hybrid DFT (HSE06) predicts that the neutral Sb self-interstitial in Ba$_{6}$RhSb$_{2}$ (P31m, No. 157) (27-atom supercell, elemental reference states) (remark: doubtful: it includes the strain energy of another functional's geometry) has a formation energy of -2.3 eV.
r²SCAN+D3(BJ) gives SnTi$_{2}$Se$_{6}$ (P$\bar{3}$1m, No. 162) a bulk modulus of 37 GPa.
DFT-PBEsol gives a W-for-Ti substitution in MAX-phase Ti$_{2}$GaC (1-in-16 replacement) a substitution energy of 0.7 eV.
DFT (r2SCAN) gives a neutral Mo interstitial in Ta2Mo4C3 (C2/m) (27-atom cell) a density of states within about 0.4 eV of the Fermi level of 0.467 states/eV per atom.
DFT-PBEsol predicts that SrAu2SnSe3S (P1) has a volume of 27 Å³/atom.
r²SCAN+SOC gives MgCuSb (P63mc) (remark: doubtful: it includes the strain energy of another functional's geometry) a formation energy of -0.3 eV/atom.
DFT-PBEsol gives a (110) film of NbMo (thickness of about 9 Å, with substitution of the outermost Nb by Ti) a work function of 4.4 eV.
DFT (r2SCAN) predicts that O substituting for N in Sr2RhPtN (P4/mmm) (25% O) has a density of states within about 0.4 eV of the Fermi level of 0.315 states/eV per atom.
DFT (LDA) gives a neutral Ta vacancy in Ta2Nb5Rh (I4/mmm) (32-atom cell, from the pure elements) (remark: doubtful: it includes the strain energy of another functional's geometry) a formation energy of 3.8 eV.
hybrid DFT (HSE06) gives a S-for-O substitution (next to 1 Ga and 2 Ta) in wolframite-type GaTaO$_{4}$ (P2/c, No. 13) (S doping level: 6.25%) a calculated widest gap near the Fermi level of 3.522 eV and a calculated gap between filled and empty levels of 3.522 eV. Experimentally, undoped GaTaO4 (P2/c) has a band gap of 4.61 eV (powder, diffuse reflectance).
hybrid DFT (HSE06) gives a neutral In-on-Ti antisite defect in Hf$_{2}$Ti$_{4}$In$_{2}$C (I4/mmm, No. 139) (supercell of 36 atoms) a density of states within about 0.4 eV of the Fermi level of 0.602 states/eV per atom.
MS0 gives a Pd-for-Ta substitution in Ta$_{2}$O$_{5}$ (Cmmm, No. 65) (Pd doping level: 25%) a net spin moment of the cell of 1 μB and a largest spin moment on one atom of 0.291 μB.